DFT results

* Al2GeTe (I-42d): DFT-r2SCAN bulk modulus 56 GPa
* cubic Cs₂Ni₂Mo₃O₁₂ (P2₁3): r2SCAN+U bulk modulus 50 GPa
* monoclinic Cu₈AlGe (P2₁): DFT-r2SCAN bulk modulus 146 GPa
* cubic AgSi₄As₃ (P4̄3m): DFT-r2SCAN bulk modulus 65 GPa
* Cs5Tl3Ni8Cr12O48 (P1): r2SCAN+U bulk modulus 57 GPa
* InAl3Bi4 (I-42m): DFT-r2SCAN bulk modulus 42 GPa
* Ni5Si3 (P63/mcm): DFT-r2SCAN bulk modulus 188 GPa
* orthorhombic NiP₂ (Pnnm): DFT-r2SCAN bulk modulus 153 GPa
* Hf3CuSi3As3 (P4/nmm): DFT-r2SCAN bulk modulus 134 GPa
* orthorhombic LiMn₂Te₃ (Imm2): DFT-r2SCAN bulk modulus 30 GPa
* Cs2LiCu5Se6 (Pmn21): DFT-r2SCAN bulk modulus 51 GPa
* cubic RaTaO₃ (Pm3̄m): DFT-r2SCAN bulk modulus 191 GPa
* rhombohedral Pt₂MoO₄ (R3̄m): DFT-r2SCAN bulk modulus 107 GPa
* triclinic Fe₂TaO₅ (P1̄): r2SCAN+U bulk modulus 164 GPa
* MgSiO3 (Pbca): DFT-r2SCAN bulk modulus 109 GPa [measured: bulk modulus 107.8 GPa (295 K, Voigt-Reuss-Hill average of measured elastic constants)]
* KLi2Ba3Cu2Po2Te6 (Cmm2): DFT-r2SCAN bulk modulus 34 GPa
* hexagonal BaW₆Te₆ (P6̄): r2SCAN+rVV10 bulk modulus 42 GPa
* Pt5Si3 (Pbam): DFT-r2SCAN bulk modulus 190 GPa
* rhombohedral GaSiSe (R3̄m): r2SCAN+D4 bulk modulus 39 GPa
* orthorhombic La₃BiO₇ (Cmcm): DFT-r2SCAN bulk modulus 135 GPa
* trigonal Cs₃Au₇In₁₀ (P3̄m1): DFT-r2SCAN bulk modulus 32 GPa
* cubic K₃NaO (Pm3̄m): DFT-r2SCAN bulk modulus 13 GPa
* rhombohedral CdGaAsSe (R3m): r2SCAN+rVV10 bulk modulus 63 GPa
* tetragonal Al₂Ge₇Se (I4̄m2): r2SCAN+rVV10 bulk modulus 69 GPa